DFT-PBEsol predicts that CaCuSnO4 (I4mm) (at 6 GPa) has a N(E) within ~0.2 eV of EF of 0.102 states/eV per atom. DFT (LDA) predicts that rhombohedral gallium antimonide (GaSb) (R3̄m) (remark: doubtful) has a N(E) within ~0.2 eV of EF of 0.043 states/eV per atom. DFT-r2SCAN predicts that hexagonal Ta₂NbC₃ (P6̄m2) (uniaxial strain ε = -3% along [0001]) has a N(E) within ~0.4 eV of EF of 0.389 states/eV per atom. DFT-PBEsol gives orthorhombic ordered Mg₀.₂₅Zn₀.₇₅O (Pmm2) (uniaxial strain ε = +0.8% along [100]) an electron effective mass of 0.21 m₀. DFT-PBEsol gives orthorhombic ordered Hf₀.₇₅Zr₀.₂₅O₂ (Amm2) (uniaxial strain ε = -0.8% along [100]) an average volume per atom of 10.9 A^3/atom. PET-OMat-S (machine-learned potential) predicts that rhombohedral Hf₄VN₅ (R3̄m) has a formation energy from the elements of -1.64 eV per atom. DFT-PBE gives orthorhombic WPO₅ (Pnma) (remark: doubtful) a N(E) within ~0.4 eV of EF of 0.362 states/eV per atom. r2SCAN+rVV10 predicts that a sheet of GaTe (-1% biaxial strain in its plane) has a conduction band minimum below the vacuum level of 3.70 eV. SevenNet-l3i5+D3(BJ) (machine-learned potential) predicts that orthorhombic Ba₂SnTiO₆ (Pmm2) has a formation energy from the elements of -2.75 eV per atom. MACE-MPA-0 (machine-learned potential) predicts that wurtzite cadmium sulphide (remark: without LO-TO splitting) has a highest Γ-point phonon frequency of 274 cm^-1. In the lab, CdS (F-43m) shows a highest zone-centre phonon of 246 cm⁻¹ (film, 4.1 nm, 100 K, in situ resonant Raman). DFT-PBE predicts that hexagonal ordered Mg₀.₅Zn₀.₅O (P6̄m2) has a directionally averaged hole effective mass (harmonic mean) of 1.034 m₀. DFT-HSE06 gives trigonal Cd₃SSeTe (P3m1) a calculated energy band gap of 0.82 eV. MACE-MPA-0 (machine-learned potential) predicts that monoclinic Sc₂GeSiO₇ (Cm) (remark: without LO-TO splitting) has a highest Γ-point phonon frequency of 1013 cm^-1. DFT-PBEsol predicts that rhombohedral Zn₃Al₂O₆ (R3m) has a directionally averaged hole effective mass (harmonic mean) of 1.268 m₀. DFT-PBEsol predicts that orthorhombic Tl₃NbS₂Se₂ (Fmm2) (under biaxial strain of -2.4% in the (001) plane) has a calculated Eg (direct) of 1.368 eV. DFT-PBEsol predicts that anatase-type SnO2 (I41/amd) (-3% uniaxial strain along [110]) has a calculated energy band gap of 1.51 eV. In the lab, unstrained SnO2 (tetragonal) shows a band gap of 3.6 eV (bulk value). LDA (VWN) gives orthorhombic ordered Pt₂Ge₀.₅Si₀.₅ (Pmc2₁) a N(E) within ~0.4 eV of EF of 0.214 states/eV per atom. DFT-PBEsol gives CaYb (Pmmn) (-2.25% uniaxial strain along [100]) (remark: 4f levels left out) a calculated energy band gap of 0.00 eV. SevenNet-l3i5 (machine-learned potential) predicts that Au3Cu5O4 (C2) has an isotropic shear modulus μ (Hill approximation) of 5.40 GPa and an E_VRH of 15.88 GPa. DFT-PBEsol predicts that rock-salt TaC (Fm-3m) (at 2.5 GPa) has a N(E) within ~0.2 eV of EF of 0.311 states/eV per atom, an average band velocity magnitude at EF of 9.667 10⁵ m/s, a direction-averaged Drude plasma frequency of 8.324 eV and an orientationally averaged ρλ figure of merit of 6.942 10⁻¹⁶ Ω m². Experiment gives TaC (Fm-3m) at ambient pressure a plasma energy of 7.9 eV (fit to optical phase data). PET-OMat-S (machine-learned potential) gives tetragonal sodium iron arsenide (NaFeAs) (P4/nmm) (uniaxial strain ε = -1% along [001]) a lowest zone-center optical phonon frequency (negative if imaginary) of 125.8 cm^-1. DFT-PBEsol gives tetragonal Sn₂CGe (P4̄m2) a N(E) within ~0.2 eV of EF of 0.109 states/eV per atom. PBE0@PBE gives Li3AlAs2Mo2O14 (P-1) (-2.4% uniaxial strain along [001]) a calculated energy band gap of 5.46 eV. PBE+D3(BJ) predicts that In4TeSe2S (R3m) (-2.25% biaxial strain in the (0001) plane) has a relative change in the (0001) interplanar spacing of 1.684 %.